At the MACE-MPA-0 (machine-learned potential) level, Pb5S4Se [R-3m] shows a volume per atom of 27.8 A^3/atom.
When In (I4/mmm) is measured, the volume is 25.49 Å³/atom (diffraction). At the DFT (PBE) level, body-centered tetragonal indium metal shows a volume per atom of 27.5 A^3/atom.
According to DFT (r2SCAN), ordered Sn0.75Si0.25O2 [P2/m] has a volume per atom of 11.0 A^3/atom.
Experiment gives PbSe (Fm-3m) a volume of 28.67 Å³/atom (298 K, diffraction). At the DFT (PBEsol) level, rock-salt lead monoselenide [Fm-3m] shows a volume per atom of 28.5 A^3/atom.
According to SevenNet-0 (machine-learned potential), TaHfN2 [P-6] has a volume per atom of 12.1 A^3/atom.
In experiments on Cu2SnS3 (Cc), the volume is 20.11 Å³/atom (diffraction). At the DFT (PBEsol) level, monoclinic dicopper tin trisulfide shows a volume per atom of 19.6 A^3/atom.
At the DFT (PBE) level, ordered Ga0.25Al0.75 [C2/m] shows a volume per atom of 17.0 A^3/atom.
According to EAM (force field), W3Ag5 [Im-3m] has a volume per atom of 16.7 A^3/atom.
In the lab, SrO (Fm-3m) shows a volume of 17.18 Å³/atom (diffraction). At the DFT (PBEsol) level, NaCl-type strontium monoxide shows a volume per atom of 16.9 A^3/atom.
According to Stillinger-Weber (force field), Cd4SeTe3 [Pm] has a volume per atom of 32.3 A^3/atom.
According to MACE-MPA-0 (machine-learned potential), HfTiV2O8 [Pm] has a volume per atom of 17.9 A^3/atom.
Measurements on Sb2SeTe2 (R-3m) find a volume of 30.32 Å³/atom (302 K, diffraction). At the PET-MAD-S 1.6+D3(BJ) (machine-learned potential) level, Sb2SeTe2 [C2/m] shows a volume per atom of 30.8 A^3/atom.
According to DFT (r2SCAN), NbTaMgO6 [P-421m] has a volume per atom of 11.4 A^3/atom.
At the PET-MAD-S 1.6 (machine-learned potential) level, MoNbCN [P63mc] shows a volume per atom of 10.8 A^3/atom.
When WS2 (R3m) is measured, the volume is 17.74 Å³/atom (diffraction). According to DFT (LDA), 3R-WS2 [R3m] has a volume per atom of 17.2 A^3/atom.
According to MACE-MPA-0+D3(BJ) (machine-learned potential), ZrSn2S3Se3 [Cm] has a volume per atom of 24.1 A^3/atom.
Measurements on CoNbO4 (C2/m) find a volume of 11.76 Å³/atom (diffraction). According to DFT (PBEsol), CoNbO4 [C2/m] has a volume per atom of 11.6 A^3/atom.
At the DFT (PBE) level, AuCoAs2S2 [P21] shows a volume per atom of 17.3 A^3/atom.
At the BLYP level, ZnPtCa2 [Amm2] shows a volume per atom of 25.8 A^3/atom.
At the DFT (PBEsol) level, In6P4SbAs [Cm] shows a volume per atom of 27.2 A^3/atom.
At the DFT (PBEsol) level, LiZr [P4/nmm] shows a volume per atom of 20.9 A^3/atom.
According to PBE+D4, Sr2K5Sb3 [I4/mmm] has a volume per atom of 42.0 A^3/atom.
Measurements on GaCsS2 (C2/c) find a volume of 30.83 Å³/atom (diffraction). At the DFT (PBE) level, GaCsS2-mC16 shows a volume per atom of 33.1 A^3/atom.
According to MACE-MPA-0 (machine-learned potential), RhAl3 [P-6m2] has a volume per atom of 15.0 A^3/atom.
At the DFT (PBEsol) level, AlGaSc2S6 [Cm] shows a volume per atom of 19.2 A^3/atom.
According to r²SCAN+D3(BJ), TaSTe [R3m] has a volume per atom of 23.2 A^3/atom.
According to DFT (PBEsol), Co2Rh2Ru [I4/mmm] has a volume per atom of 12.4 A^3/atom.
At the r²SCAN+rVV10 level, CuPdSiGe3 [R3m] shows a volume per atom of 16.8 A^3/atom.
According to DFT (PBE), GaAlIn4As6 [C222] has a volume per atom of 27.5 A^3/atom.
According to r²SCAN+D3(BJ), Ti2Sn2S5Se3 [Pm] has a volume per atom of 22.5 A^3/atom.
Experimentally, Na3SbSe4 (I-43m) has a volume of 26.38 Å³/atom (diffraction). At the DFT (r2SCAN) level, cubic sodium tetraselenoantimonate shows a volume per atom of 26.3 A^3/atom.
Measurements on Si (Fd-3m) find a volume of 20.02 Å³/atom (298 K, diffraction). At the PET-OMAD-S (machine-learned potential) level, elemental silicon [C2/m] shows a volume per atom of 20.8 A^3/atom.